First-principles data

| compound | space group | system | theory | remark | result | measured |
|---|---|---|---|---|---|---|
| marcasite-type nickel diantimonide | - | +1.6% (010) biaxial strain, out-of-plane dimension fixed | PET-MAD-S 1.6 (machine-learned potential) | - | elastic strain energy 6.367 meV per atom; avg. in-plane stress (+ = tension) 2.925 GPa | - |
| L12 ScPd₃ | - | - | PBEsol+SOC | - | electronic density of states near the Fermi level (within about 0.2 eV) 0.657 states/eV per atom | - |
| NaCrS₂ (sodium chromium disulfide) | P3̄m1, trigonal | - | HSEsol | - | calculated bandgap 2.30 eV | - |
| hafnium rhodium germanide (HfRhGe) | P6̄2m, hexagonal | - | PET-OMat-S (machine-learned potential) | - | volume per atom 16.6 Å^3/atom | - |
| hafnium niobium oxide (Hf₃NbO₈) | Cmmm, orthorhombic | - | MACE-MPA-0 (machine-learned potential) | - | B_0 266 GPa | - |
| indium aluminum magnesium oxide (InAlMgO₄) | R3m, rhombohedral | - | GGA-PBE | - | lowest optical phonon frequency at Γ (imaginary shown as negative) 117.0 cm⁻¹ | - |
| ordered Cd₀.₅Hg₀.₅Se | P4̄m2, tetragonal | -1.5% equibiaxial strain in (001) | r²SCAN+rVV10 | - | elastic strain energy 1.649 meV per atom; avg. in-plane stress (+ = tension) -0.579 GPa | - |
| Cd₂HgS₂Se | P3m1, trigonal | - | MACE-MPA-0 (machine-learned potential) | - | elastic tensor component C44 11.25 GPa; ν_H 0.371; longitudinal sound velocity v_l (polycrystalline) 3.335 km/s; v_t (polycrystal) 1.509 km/s; Debye temperature (elastic) 167.1 K | - |
| wurtzite gallium phosphide | P6₃mc, hexagonal | - | GGA-PBEsol | - | lowest optical phonon frequency at Γ (imaginary shown as negative) 72.38 cm⁻¹ | - |
| cubic lanthanum chromite | - | in the LaVO₃ lattice | GGA-PBEsol | - | largest local magnetic moment (spin contribution) 2.179 μ_B | unstrained LaCrO3 (Pnma): ordered moment 2.49 μB (powder, for Cr, neutron diffraction) |
| ordered ZnS₀.₅Se₀.₅ | P6₃mc, hexagonal | - | GGA-PBEsol | - | enthalpy of formation -0.74 eV/atom | - |
| Mg4MoN4 | P-43m | - | GGA-PBEsol | doubtful | net magnetic moment μ 0.17 μB/atom | - |
| MnCoPtNi | Pmm2 | +1% biaxial strain in the (100) plane, other dimensions held | LDA | - | electronic density of states near the Fermi level (within about 0.2 eV) 1.288 states/eV per atom; ⟨v_F⟩ 2.101 10⁵ m/s; spin polarization P close to the Fermi level -9.09 %; largest local magnetic moment (spin contribution) 3.183 μ_B | - |
| cubic CsPbBr3 | Pm-3m | +5.4% shear strain between [001] and [110] | GGA-PBEsol | - | mean nearest-neighbor separation 3.167 Å; d_min(Cs–first shell) 4.077 Å; longest Cs–neighbour distance in the first coordination sphere 4.236 Å | - |
| ordered NbAs₀.₃₇₅P₀.₆₂₅ | Cm, monoclinic | +3% equibiaxial strain in (001) | PET-OMat-S (machine-learned potential) | - | volume per atom 17.4 Å^3/atom | - |
| GeSi5N8 | I-4 | - | GGA-PBEsol | - | a-axis lattice constant 6.500 Å; cell parameter along the c axis 6.547 Å; mass density 3.903 g/cc; mean nearest-neighbor separation 1.750 Å | - |
| Mn6Rh6NiGa2 | Fd-3m | - | GGA-PBE | - | volume per atom 14.4 Å^3/atom | - |
| ReSeTe | P-6m2 | - | GGA-PBE | doubtful: it includes the strain energy of another functional's geometry | enthalpy of formation 0.13 eV/atom | - |
| ordered InSb₀.₂As₀.₈ | R3m, rhombohedral | - | GGA-PBEsol | - | volume per atom 29.5 Å^3/atom | - |
| strontium calcium vanadium oxide (SrCaVO₄) | I4mm, tetragonal | sheared by +4.5% between the [110] and [001] axes | GGA-PBE | - | electronic density of states near the Fermi level (within about 0.2 eV) 0.303 states/eV per atom; spin polarization P close to the Fermi level 81.84 %; largest local magnetic moment (spin contribution) 0.731 μ_B | - |
| GeSi4C4Sn | P3m1 | - | rev-vdW-DF2 | - | a-axis lattice constant 3.092 Å; cell parameter along the c axis 16.20 Å; mass density 4.355 g/cc; mean nearest-neighbor separation 1.986 Å; d_min(Ge–first shell) 2.501 Å; longest Ge–neighbour distance in the first coordination sphere 2.501 Å | - |
| cobalt palladium germanide (CoPdGe₂) | Pmn2₁, orthorhombic | +1.5% [100] uniaxial strain | GGA-PBE | - | electronic density of states near the Fermi level (within about 0.2 eV) 0.357 states/eV per atom | - |
| Zn₆Te₅S | P31m, trigonal | - | mBJ | - | harmonic mean of the directional hole effective masses 0.391 m_0 | - |
| scandium yttrium aluminum nitride (Sc₂YAlN₄) | Cm, monoclinic | - | GW (G₀W₀@PBEsol) | - | calculated min. direct gap 2.370 eV | - |